Calculated properties

* TiO2, (110) film, about 13 Å thick: LDA EA 5.69 eV
* NaBiSSe (R3m, No. 160), (11-20)-oriented surface, 8.2 Å slab: PBE+D3(BJ) EA 3.11 eV
* BiTeI (bismuth tellurium iodide) (P63mc, No. 186), 2D sheet, 2L: PBEsol+D3 (remark: doubtful) EA 3.85 eV
* ordered W0.5Mo0.5STe (Cm, No. 8), 2D sheet, 2L: HSE06@PBE (remark: doubtful) EA 2.87 eV
* ordered Sn0.5Si0.5O2 (Cmmm, No. 65), (010)-oriented surface, 12.9 Å slab: PBE EA 5.71 eV
* beta-AlGaO3 (C2/m, No. 12), (100)-oriented surface, 5.9 Å slab: PBEsol EA 3.97 eV
* Sb2SSeTe (P21/m, No. 11), (010)-oriented surface, 8.1 Å slab: rVV10 EA 3.92 eV
* β-beryllium monoxide, (110)-oriented surface, 8.2 Å slab: WC (remark: doubtful: the cell's symmetry or starting geometry may have kept it from a lower structure) EA 3.16 eV [expt.: BeO (P63mc): electron affinity = 1.5 eV]
* AlNO4 (P21, No. 4), (100)-oriented surface, 7.8 Å slab: PBE0@PBE EA 4.83 eV
* α-germanium(II) selenide (Pnma, No. 62), 2D sheet, 3L: rev-vdW-DF2 EA 3.84 eV [expt.: GeSe (Pnma): electron affinity = 4.27 eV (ionisation energy less the band gap)]
* ordered Si0.5Ge0.5 (P63mc, No. 186), (10-10)-oriented surface, 13.6 Å thick hydrogen-passivated film: r2SCAN+rVV10 EA 3.67 eV
* ordered Sn0.5Ge0.5O2 (Cmmm, No. 65), (010)-oriented surface, 6.6 Å slab: PBE EA 6.40 eV
* ordered ZrNCl0.5Br0.5 (R3m, No. 160), 2D sheet, 2L: SCAN (remark: doubtful) EA 4.59 eV
* Ge2SiC (P3m1, No. 156), (11-20)-oriented surface, 8.7 Å slab: PBE EA 4.48 eV
* YScN2 (P4/mmm, No. 123), (110)-oriented surface, 4.7 Å slab: HSE06 EA 1.93 eV
* Na2ZnGeO4 (C2221), (110) surface, 10.9 Å film: PBEsol+D3 EA 2.82 eV